Computed values

Ge2 Pd1 S4 Se1 Te1 [P1] / r²SCAN+D3(BJ) / E$_f$ -0.30 eV/atom
Hg4SeSPo2 [I-4] / optB88-vdW / E$_f$ -0.06 eV/atom
BaAl2Te2Se2 [Pnc2] / r²SCAN+D4 (remark: doubtful: it includes the strain energy of another functional's geometry) / E$_f$ -1.27 eV/atom
As1 O4 P1 [Cmcm] / DFT-r2SCAN / E$_f$ -1.83 eV/atom
Al2 B1 Os2 Y1 [P4/mmm] / PET-OMat-S (machine-learned potential) / E$_f$ -0.52 eV/atom
Al2 Ba1 Rh1 [R$\bar{3}$m] / DFT-r2SCAN / E$_f$ -0.61 eV/atom
Al3 N1 P2 [Imm2] / PBEsol+D3 / E$_f$ -0.78 eV/atom
CuGa3Bi2Te2 [P-4m2] / PET-MAD-S 1.6 (machine-learned potential) / E$_f$ -0.18 eV/atom
La3AsPSe [C2/c] / SevenNet-0 (machine-learned potential) / E$_f$ -1.78 eV/atom
AgZn2I5 [P1] / DFT-PBEsol (remark: doubtful: it relaxed to a cell whose proportions differ from the given one's by over 8%) / E$_f$ -0.62 eV/atom
SrBiBO4 [C2/m] / DFT-PBEsol / E$_f$ -2.25 eV/atom
ordered Mg$_{0.75}$Zn$_{0.25}$Pt [I4/mmm] / PET-OMAD-S (machine-learned potential) / E$_f$ -0.76 eV/atom
Ge1 In1 P1 [Cm] / RPA@r²SCAN (remark: doubtful: it includes the strain energy of another functional's geometry) / E$_f$ 0.27 eV/atom
Cr4 Mg1 [I4/m] / DFT-r2SCAN / E$_f$ 0.57 eV/atom
Hf1 N3 Ti1 Zr1 [P$\bar{3}$m1] / DFT-PBEsol / E$_f$ -1.88 eV/atom
Al3 La1 Pd4 [R$\bar{3}$m] / DFT-r2SCAN / E$_f$ -0.90 eV/atom
Au2 Ba1 La1 Sn2 [P$\bar{3}$m1] / TPSS / E$_f$ -0.79 eV/atom
In3Al3N2Sb4 [P3m1] / r²SCAN+SOC / E$_f$ 0.06 eV/atom
Cr3Ge [Pm-3n] / DFT-PBEsol / E$_f$ -0.17 eV/atom
Y2AsPSe8 [C2] / rVV10 / E$_f$ -0.70 eV/atom
Mg2 Si1 [P4/nmm] / LAK / E$_f$ 0.00 eV/atom; vs lab value: Mg2 Si1 (Fm-3m): formation enthalpy -67 kJ/mol
Ba1 Bi2 Mg2 O8 [R$\bar{3}$] / WC (remark: doubtful: it includes the strain energy of another functional's geometry) / E$_f$ -1.64 eV/atom
Ag1 Co1 Ti4 [P4/mmm] / rMS-RPBEl / E$_f$ -0.22 eV/atom
ordered Mg$_{0.25}$Hg$_{0.25}$Zn$_{0.5}$Te$_{0.25}$Se$_{0.75}$ [Cm] / SevenNet-0 (machine-learned potential) / E$_f$ -0.65 eV/atom
Bi1 Mg2 Na2 P1 [P4mm] / r²SCAN+D4 / E$_f$ -0.58 eV/atom
C1 Ge2 Hf3 Pt3 [I$\bar{4}$m2] / mBEEF / E$_f$ -0.61 eV/atom
Cl1 Ga1 H1 [I4/mmm] / PET-MAD-S 1.6 (machine-learned potential) / E$_f$ -0.44 eV/atom
Nb2 Ru1 [P$\bar{3}$m1] / DFT (LDA) / E$_f$ -0.19 eV/atom
Au8 Hf1 Sc1 Zn2 [P$\bar{1}$] / DFT-HSE06 / E$_f$ -0.46 eV/atom
BaCu2SiS3Se [P1] / AM05 (remark: doubtful: it includes the strain energy of another functional's geometry) / E$_f$ -0.84 eV/atom
CaTlO6I [P312] / MACE-MPA-0 (machine-learned potential) / E$_f$ -1.26 eV/atom
ordered InBr$_{0.25}$Cl$_{0.75}$ [Cm] / DFT-r2SCAN / E$_f$ -0.94 eV/atom